crystal, space group, system, functional, remark, result, experimental value
Al4PtTi3, Pm, fixed Ti3PtSi4 cell, PBE, -, density of states N(E) averaged over approximately E_F ± 0.2 eV 0.595 states/eV per atom, -
ordered Ta0.2Nb0.8C, R-3m, under an applied pressure of 12 GPa, PBE, -, volume per atom 10.9 Å^3/atom, -
SnPbSbCl, R3m, +2% (0001) biaxial strain, PBEsol, -, cell parameter a 4.549 Å; lattice constant c 20.06 Å; calculated density 6.693 g/cm^3; avg. NN distance r_NN 3.065 Å; shortest Cl–neighbor distance in the first coordination shell 3.101 Å; first-shell Cl bond distance (max.) 3.185 Å, -
ordered Sn0.5Si0.5Se2, Cmmm, fixed SnGeSe4 cell, PBE, -, calculated VBM–CBM gap 0.00 eV, -
W2CuLi2O8, P-1, "+3% [100] uniaxial strain, lateral dimensions fixed", revPBE, doubtful, directional harmonic mean hole mass ⟨1/m_h*⟩⁻¹ 1.600 m0, -
HgCsAs3O6, R3, +2% (0001) biaxial strain, PBEsol, -, calculated VBM–CBM gap 1.35 eV, -
PbSiGe2, P3m1, fixed SnSiGe2 cell, WC, -, density of states N(E) averaged over approximately E_F ± 0.4 eV 0.144 states/eV per atom, -
CuAl7, C2/m, -, PBEsol, -, volume per atom 15.4 Å^3/atom, -
ordered TiS0.5Se1.5, P3m1, -, GFN1-xTB (tight binding), doubtful: it relaxed to a cell whose proportions differ from the given one's by over 8%, volume per atom 18.7 Å^3/atom, -
ordered InP0.5As0.5, P-4m2, "(001) plane strained biaxially by +2.4%, remaining dimensions unchanged", GFN1-xTB (tight binding), -, lowest zone-centre optic mode frequency (negative when imaginary) 47.45 cm⁻¹, -
PtCu2, C2/m, +1% biaxial strain in the (001) plane, PBE, -, first-shell Cu bond distance (max.) 2.760 Å; ε_⊥ (normal to the (001) plane) -0.915 %, -
Al2GaAs3, P3m1, +1.2% (0001) biaxial strain, PET-MAD-S 1.6+D3(BJ) (machine-learned potential), -, lowest zone-centre optic mode frequency (negative when imaginary) 62.60 cm⁻¹, -
VReIrPt, Pmm2, "-4.5% biaxial strain in the (001) plane, other dimensions held", PBE, -, density of states N(E) averaged over approximately E_F ± 0.2 eV 0.537 states/eV per atom; mean carrier speed at the Fermi energy 4.679 10⁵ m/s; energy difference ΔE with respect to the unstrained lattice 162.2 meV atom⁻¹; mean in-plane stress σ_∥ (positive = tensile) -44.87 GPa, -
WTaCN, Pmm2, -, MACE-MPA-0 (machine-learned potential), -, G_H 141.2 GPa; Hill Young's modulus E_H 374.6 GPa; ν_VRH 0.326; polycrystalline longitudinal elastic wave velocity v_l 5.989 km/s; transverse elastic wave velocity in the polycrystal 3.041 km/s; Debye temperature (elastic) 461.6 K, -
BiScSe2Te, R3m, -, LDA, -, volume per atom 26.8 Å^3/atom, -
ZrPbO2Br2, P4mm, -, r2SCAN+rVV10, -, effective mass of electrons 1.19 m0, -
ordered Sc0.5In0.5N, P4/nmm, -, PBE, -, c13 122.2 GPa; c33 281.3 GPa; c44 130.2 GPa; ν_VRH 0.238; polycrystalline longitudinal elastic wave velocity v_l 7.182 km/s; transverse elastic wave velocity in the polycrystal 4.211 km/s, -
Zn5HgS4Se2, Cm, "(001) plane strained biaxially by +1.5%, remaining dimensions unchanged", r2SCAN, -, avg. NN distance r_NN 2.397 Å; shortest Hg–neighbor distance in the first coordination shell 2.544 Å; first-shell Hg bond distance (max.) 2.644 Å, -
AlInCO, P3m1, -1.2% (0001) biaxial strain, PET-OMAD-S (machine-learned potential), -, volume per atom 13.5 Å^3/atom, -
ZrSn2S6, P-3m1, fixed Sn2PtS6 cell, LDA, -, calculated E_g (direct) 1.159 eV, -
LiH, Fm-3m, -2% biaxial strain in the (001) plane, PBE, -, average high-frequency dielectric constant 4.492; long-wavelength index of refraction (isotropic average) 2.119; n_e − n_o 0.048, "unstrained LiH (Fm-3m): refractive index = 1.9847 (at 589.2 nm, 298 K, prism refraction); unstrained LiH (NaCl type, Fm-3m): electronic permittivity = 3.6 (infrared reflectivity oscillator fit)"
Al5Rh2Ru3, P4/mmm, -1% (100) biaxial strain, vdW-DF-cx, "doubtful: the k-mesh, or the interpolation on it, may be too coarse", total density of states (TDOS) at E_F 0.570 states/eV per atom, -
Ir2Co3, Immm, -2.25% biaxial strain in the (001) plane, r2SCAN, -, net magnetic moment μ 1.22 μB per atom, -
RbCsO, F-43m, -0.5% (001) biaxial strain, SevenNet-l3i5 (machine-learned potential), -, energy difference ΔE with respect to the unstrained lattice 0.271 meV atom⁻¹; mean in-plane stress σ_∥ (positive = tensile) -0.299 GPa, -
zinc-blende Si0.5Ge0.5, -, -, optB88-vdW, -, volume per atom 22.1 Å^3/atom, -
Sn2CoFe, P6/mmm, -, MACE-MPA-0 (machine-learned potential), -, G_H 63.95 GPa; Hill Young's modulus E_H 163.3 GPa; c11 215.3 GPa; c12 101.3 GPa; c13 55.13 GPa; c33 243.1 GPa, -
VZrSe2Te2, -, free-standing 2D crystal, HSEsol, doubtful: this k-mesh is coarse for a metal, vacuum work function 5.33 eV, -
Te2MoS9, Cmmm, -, PET-MAD-S 1.6 (machine-learned potential), -, volume per atom 28.0 Å^3/atom, -
WMo, Cmmm, -, PBE, -, density of states N(E) averaged over approximately E_F ± 0.2 eV 0.539 states/eV per atom; mean carrier speed at the Fermi energy 7.543 10⁵ m/s, -
Sn2Ni3Sb2, C2/m, +1.5% axial strain in the [001] direction, MACE-MPA-0 (machine-learned potential), -, energy difference ΔE with respect to the unstrained lattice 1.060 meV atom⁻¹; axial stress under uniaxial loading (tensile positive) 1.206 GPa, -
CaH12O6Br2, P321, -0.5% axial strain in the [0001] direction, PBEsol, -, energy difference ΔE with respect to the unstrained lattice 0.064 meV atom⁻¹; axial stress under uniaxial loading (tensile positive) -0.146 GPa, -
B2NP, P-6m2, -, LDA, -, lowest zone-centre optic mode frequency (negative when imaginary) -211.5 cm⁻¹, -